LaCa3NaSb4 (P21, no. 4), spin-restricted
functional: r2SCAN+rVV10
cell volume per atom: 30 Å³/atom

Cu3Hg(OH)6Cl2 (R-3m), kelvin: 600
functional: PBEsol+DMFT on the frontier bands at 600 K, paramagnetic
calculated electronic gap of the paramagnetic phase from dynamical mean-field theory applied to the frontier bands: 2.2 eV
persistent local magnetic moment along one axis in the paramagnetic state (frontier-band DMFT): 1 Bohr magnetons
instantaneous local magnetic moment along one axis from DMFT on the frontier bands: 0.99 Bohr magnetons

NbCsF3 (Pm-3m, no. 221)
functional: HSE06
calculated minimum vertical gap between the valence and conduction bands: 2.91 eV

ThCuAl (P-62m)
functional: r2SCAN
B0: 94 GPa

SrAu4Cd2 (I4/mmm)
functional: r2SCAN
crystal density: 12.41 g/cc
formation energy ΔEcp relative to the most competing phases: -50 meV/atom
density of states at the Fermi level: 0.23 per eV per atom

Al2BaAs2 (P63/mmc, no. 194)
functional: r2SCAN+rVV10
B0: 59 GPa

FeMn2Mg3Ge3 (Pmmn, no. 59)
functional: r2SCAN
formation energy from the elements: -0.2 eV atom⁻¹

Li7Ag5Se6 (C2)
functional: r2SCAN
cell volume per atom: 19 Å³/atom

Sc3K4SbS8 (C2/m, no. 12)
functional: r2SCAN+rVV10
formation energy from the elements: -1.7 eV atom⁻¹

cubic ruthenium ditelluride
functional: PBEsol
cell volume per atom: 22 Å³/atom
measured: volume 21.75 Å³/atom (diffraction)

CaNi2AlO6 (C2)
functional: r2SCAN+rVV10
crystal density: 4.12 g/cc
cohesive energy: 5.40 eV atom⁻¹

Mg2ReTcO6 (R3)
functional: r2SCAN
calculated minimum vertical gap between the valence and conduction bands: 1.23 eV

AcICl3 (P21/m)
functional: r2SCAN+rVV10
magnetic moment: 0.0 Bohr magnetons per atom

ZnAg2SiO4 (Pc, no. 7)
functional: PBE
cell volume per atom: 14 Å³/atom
measured: volume 12.98 Å³/atom (diffraction)

TiNiLi2O4 (I-4m2, no. 119)
functional: r2SCAN+U
formation energy from the elements: -2.4 eV atom⁻¹

magnesium nitride (R-3c, no. 167)
functional: PBE
crystal density: 2.73 g/cc
cohesive energy: 3.70 eV atom⁻¹
measured: Mg3N2 (Ia-3): cohesive energy 439.58 kcal/mol (0 K); Mg3N2 (body-centred cubic, Ia-3): density 2.71 g/cm³